DFT results

PBE predicts that orthorhombic Cs₂GeI₄ (Cmcm) has a calculated bandgap energy of 1.4 eV. HSE06 gives KVO3 (Pbcm) a calculated minimum direct energy gap of 4.66 eV. Experiment gives KVO3 (Pbcm) a band gap of 3.1 eV (powder, 295 K, diffuse reflectance). HSE06 predicts that NdCoO3 (R-3c) (remark: 4f levels left out) has a calculated bandgap energy of 2.8 eV. Boltzmann equation in PET-MAD, on a structure that the potential relaxed and DFT didn't predicts that trigonal BaCa₂P₂ (P3̄m1) (temperature: 300) has a MLIP-BTE ⟨κ_lat⟩ at 300 K of 4.42 W/(m K), a largest eigenvalue of the κ_l tensor at 300 K (MLIP + BTE) of 4.82 W/(m K), a LTC in the most thermally resistive direction at 300 K from the phonon Boltzmann equation with MLIP force constants of 3.63 W/(m K), a lattice thermal conductivity anisotropy ratio κ_max/κ_min at 300 K (BTE, machine-learned potential) of 1.33, an orientation-averaged phonon thermal conductivity at 300 K excluding phonon-isotope scattering (BTE with MLIP force constants) of 4.45 W/(m K) and a MLIP-predicted mean relative line width of the phonon modes at 300 K from the Peierls-Boltzmann equation of 1.5 %.